First-principles data

rhombohedral Cu1 In1 S2 (R3m, rhombohedral) | vdW-DF2 | V/N: 24.0 A^3/atom [observed: Cu1 In1 S2 (I-42d): volume = 21.04 Å³/atom (diffraction)]